Computed values

Calculations on ordered Zr₀.₂Ti₀.₈N in R3̄m with MACE-MPA-0 (machine-learned potential) yield an elastic tensor component C44 of 172.5 GPa.
With PET-OMat-S (machine-learned potential), we obtain for YSc3AlN5 in R3m an elastic tensor component C44 of 122.5 GPa, a Poisson's ratio (Hill) of 0.231, a longitudinal wave velocity of the polycrystalline aggregate of 8.803 km s⁻¹, a polycrystalline shear wave velocity of 5.206 km s⁻¹ and a Debye temperature ΘD from the average sound velocity of 759.9 K.
Calculations on Zr4HfN5 in R-3m with SevenNet-l3i5 (machine-learned potential) yield an elastic tensor component C44 of 146.3 GPa, a Poisson's ratio (Hill) of 0.285, a longitudinal wave velocity of the polycrystalline aggregate of 6.986 km s⁻¹, a polycrystalline shear wave velocity of 3.830 km s⁻¹ and a Debye temperature ΘD from the average sound velocity of 552.8 K.
Calculations on Zn₂HgMgS₄ in P3m1 with PET-OMat-S (machine-learned potential) yield an elastic tensor component C44 of 21.18 GPa.
With SevenNet-0 (machine-learned potential), we obtain for ordered Hf₀.₅Ti₀.₅N in P3̄m1 an elastic tensor component C44 of 114.9 GPa, a Poisson's ratio (Hill) of 0.314, a longitudinal wave velocity of the polycrystalline aggregate of 6.658 km s⁻¹, a polycrystalline shear wave velocity of 3.465 km s⁻¹ and a Debye temperature ΘD from the average sound velocity of 523.8 K.
Calculations on In4AlPAs4 in I4mm with PET-OMAD-S (machine-learned potential) yield an elastic tensor component C44 of 18.07 GPa.
With PET-OMAD-S+D3(BJ) (machine-learned potential), we obtain for SnMgN₂ in R3m an elastic tensor component C44 of 45.20 GPa, a Poisson's ratio (Hill) of 0.307, a longitudinal wave velocity of the polycrystalline aggregate of 6.250 km s⁻¹, a polycrystalline shear wave velocity of 3.301 km s⁻¹ and a Debye temperature ΘD from the average sound velocity of 458.6 K.
Calculations on In3PAs2 in P3m1 with PET-OMAD-S (machine-learned potential) yield an elastic tensor component C44 of 22.91 GPa, a Poisson's ratio (Hill) of 0.294, a HV (empirical estimate) of 4.041 GPa, a longitudinal wave velocity of the polycrystalline aggregate of 4.145 km s⁻¹, a polycrystalline shear wave velocity of 2.241 km s⁻¹ and a Debye temperature ΘD from the average sound velocity of 247.3 K.
With SevenNet-l3i5 (machine-learned potential), we obtain for Ba2ScTaO6 in P4/mmm an elastic tensor component C44 of 82.79 GPa, a Poisson's ratio (Hill) of 0.241, a longitudinal wave velocity of the polycrystalline aggregate of 6.136 km s⁻¹, a polycrystalline shear wave velocity of 3.583 km s⁻¹ and a Debye temperature ΘD from the average sound velocity of 485.6 K.
Calculations on Ru2RhNiAl4 in R-3m with PET-OMat-S (machine-learned potential) yield an elastic tensor component C44 of 104.2 GPa, a Poisson's ratio (Hill) of 0.255, a longitudinal wave velocity of the polycrystalline aggregate of 6.672 km s⁻¹, a polycrystalline shear wave velocity of 3.826 km s⁻¹ and a Debye temperature ΘD from the average sound velocity of 536.5 K.
With MACE-MPA-0+D3(BJ) (machine-learned potential), we obtain for ordered In₀.₅Ga₀.₅Se in P6̄m2 an elastic tensor component C44 of 10.70 GPa.
With SevenNet-l3i5 (machine-learned potential), we obtain for Al₃Co in P4₂/mnm an elastic tensor component C44 of 44.80 GPa.
Calculations on VWN₂ in P6₃/mmc with PET-OMat-S (machine-learned potential) yield an elastic tensor component C44 of 269.0 GPa.
Calculations on HfTi₄CN₄ in R3m with PET-OMat-S (machine-learned potential) yield an elastic tensor component C44 of 171.4 GPa.
In experiments on Pd (Fm-3m), the C44 is 71.7 GPa (at room temperature, on a single crystal), the Poisson's ratio is 0.3893 (298 K, quasi-isotropic), the longitudinal speed of sound is 4.599 km/s (298 K, quasi-isotropic), the transverse speed of sound is 1900 m/s (fcc) and the Debye temperature is 270 K (resistivity, Bloch-Grüneisen fit, high-temperature value (theta/3 to theta)). With DFT-LDA, we obtain for Pd an elastic tensor component C44 of 82.74 GPa, a Poisson's ratio (Hill) of 0.392, a longitudinal wave velocity of the polycrystalline aggregate of 4.934 km s⁻¹, a polycrystalline shear wave velocity of 2.082 km s⁻¹ and a Debye temperature ΘD from the average sound velocity of 290.1 K.
Calculations on Pd₂PtFe₉ in P4/mmm with EAM (force field) yield an elastic tensor component C44 of 82.13 GPa and a Poisson's ratio (Hill) of 0.367.